Calculated properties

## RbAlO2 [I-42d, #122]
DFT-LDA results
remark: doubtful: it includes the strain energy of another functional's geometry
formation energy: -2.8 eV per atom

## Fe2NiAs [I-4, #82]
HSE06 hybrid DFT results
remark: doubtful: it includes the strain energy of another functional's geometry
formation energy: 0.0 eV per atom

## Cu2AsSe2S [Cmc21]
PET-OMat-S (machine-learned potential) results
formation energy: -0.1 eV per atom

## UPTe [I4/mmm]
HSE06 hybrid DFT results
remark: doubtful: it includes the strain energy of another functional's geometry
formation energy: -1.1 eV per atom

## SrPt2InSb [P21/m, #11]
DFT (PBEsol) results
formation energy: -0.8 eV per atom

## BaTeI [Immm]
r²SCAN+D4+SOC results
remark: doubtful: it includes the strain energy of another functional's geometry
formation energy: -1.9 eV per atom

## Hg3Zn3Se4Te2 [Cm]
DFT (PBEsol) results
formation energy: -0.3 eV per atom

## Bi2SeSCl2 [Pmc21, #26]
r²SCAN+D3(BJ) results
formation energy: -0.8 eV per atom

## Ti4MoBi [C2/m]
r2SCAN meta-GGA results
formation energy: -0.1 eV per atom

## Mn2Co2Ni5 [C2/m, #12]
LAK results
remark: doubtful: it includes the strain energy of another functional's geometry
formation energy: -0.1 eV per atom

## MgPt2Ga [P63/mmc, #194]
DFT (PBEsol) results
formation energy: -0.7 eV per atom

## GaScAlN2P [Cm, #8]
r2SCAN meta-GGA results
formation energy: -1.0 eV per atom

## La2Ni2O5 [C2/c, #15]
DFT (PBEsol) results
remark: doubtful
formation energy: -2.3 eV per atom

## Sc2BiSbO8 [Cmmm]
HSE06 hybrid DFT results
remark: doubtful: it includes the strain energy of another functional's geometry
formation energy: -2.2 eV per atom

## Fe3CoN4 [P-43m]
RPA@r²SCAN results
formation energy: 0.1 eV per atom

## ScAl3Se4Te2 [C2, #5]
HSE06 hybrid DFT results
formation energy: -0.9 eV per atom

## Cs5HF4 [I4/m, #87]
r²SCAN+D3(BJ)-ATM+SOC results
remark: doubtful: it includes the strain energy of another functional's geometry
formation energy: -2.4 eV per atom

## Ti3FeIr2 [P4/mmm, #123]
r2SCAN meta-GGA results
formation energy: -0.7 eV per atom

## Mg2La3Ag [P4/mmm, #123]
r²SCAN+SOC results
remark: doubtful: it includes the strain energy of another functional's geometry
formation energy: -0.2 eV per atom

## Lu4Te3O4 [C2/m, #12]
r2SCAN meta-GGA results
formation energy: -2.8 eV per atom

## Rb3Li3Zn2CdS6 [F222, #22]
PET-MAD-S 1.6 (machine-learned potential) results
formation energy: -1.3 eV per atom

## TaTi5Fe2 [P-4m2, #115]
AM05 results
remark: doubtful: it includes the strain energy of another functional's geometry
formation energy: -0.1 eV per atom

## AgAu5Cu10 [Immm, #71]
r2SCAN meta-GGA results
formation energy: 0.0 eV per atom

## FeCoPt [I4mm, #107]
MS0 results
remark: doubtful: it includes the strain energy of another functional's geometry
formation energy: -0.2 eV per atom

## CsRbK4O2Cl2 [P4/m, #83]
DFT-LDA results
remark: doubtful: it includes the strain energy of another functional's geometry
formation energy: -1.6 eV per atom

## GaAlS3 [Cmc21, #36], 2D sheet, 1-layer slab
PBEsol+D3 results
remark: doubtful: it includes the strain energy of another functional's geometry
formation energy: -1.0 eV per atom

## Ti3Co2Si3 [Cmcm, #63]
MACE-MPA-0 (machine-learned potential) results
formation energy: -0.8 eV per atom

## HfZn8 [I4/mmm]
MACE-MPA-0 (machine-learned potential) results
formation energy: -0.1 eV per atom

## ZnSe [R3m]
DFT-LDA results
remark: doubtful: it includes the strain energy of another functional's geometry
formation energy: -0.6 eV per atom
experimental value: ZnSe (F-43m): formation enthalpy = -160 kJ/mol (298 K, thermochemical tables)

## Pd4CuAl3 [P4/mmm]
SCAN+rVV10 results
remark: doubtful: it includes the strain energy of another functional's geometry
formation energy: -0.9 eV per atom

## Cu2NiSiO5 [C2/m, #12]
DFT (PBEsol) results
remark: doubtful
formation energy: -1.3 eV per atom

## YRhBi2 [C2/m, #12]
HSE06 hybrid DFT results
remark: doubtful: it includes the strain energy of another functional's geometry
formation energy: -0.7 eV per atom